DFT results

hybrid DFT (HSE06) gives Nb2Te2I3Cl3 in P-1 a computed minimum direct band gap of 1.72 eV.

hybrid DFT (HSE06) predicts that TlLuO2 in R-3m has a computed minimum direct band gap of 2.15 eV.

DFT (r2SCAN) gives 2H-barium nickelate a computed minimum direct band gap of 1.73 eV.

r2SCAN+U+rVV10 gives Mg2VCl6 in P-31m a computed minimum direct band gap of 3.56 eV.

hybrid DFT (HSE06) gives K2HgSnTe4 in I-42m a computed minimum direct band gap of 1.58 eV, a density ρ of 5.31 g cm⁻³ and an energy relative to competing phases of -8 meV per atom.

DFT-PBE predicts that Zn4Si2O7(OH)2·H2O in Imm2 has a computed minimum direct band gap of 3.36 eV.

hybrid DFT (HSE06) predicts that Y2GeIBr in P3m1 has a computed minimum direct band gap of 0.99 eV.

DFT-PBE gives rhombohedral barium titanate a computed minimum direct band gap of 3.06 eV. Experimentally, BaTiO3 (P4mm) has a smallest direct gap of 3.05 eV (298 K, optical absorption).

hybrid DFT (HSE06) gives CuTiSnS4 in Imma a computed minimum direct band gap of 0.60 eV.

hybrid DFT (HSE06) gives chalcopyrite AgGaS2 in I-42d a computed minimum direct band gap of 2.29 eV. As measured, it has a band gap of 2.65 eV.

hybrid DFT (HSE06) gives Ba3TaVO8 in P-3 a computed minimum direct band gap of 4.64 eV.

DFT (r2SCAN) predicts that RbFeTi3O8 in Amm2 has a computed minimum direct band gap of 2.20 eV.

hybrid DFT (HSE06) predicts that Rb3Cu3Sb2 in R-3m has a computed minimum direct band gap of 1.88 eV, a density ρ of 4.45 g cm⁻³ and an energy relative to competing phases of 1 meV per atom.

hybrid DFT (HSE06) predicts that WSCl in F-43m has a computed minimum direct band gap of 1.93 eV.

hybrid DFT (HSE06) predicts that Li8Bi2O7 in C2/m has a computed minimum direct band gap of 4.22 eV.

HSE06+D3 predicts that platinum(II) bromide in R-3m has a computed minimum direct band gap of 2.63 eV and a density ρ of 7.56 g cm⁻³. Experiment gives PtBr2 (phase not stated) a density of 6.65 g/cm³ (298 K).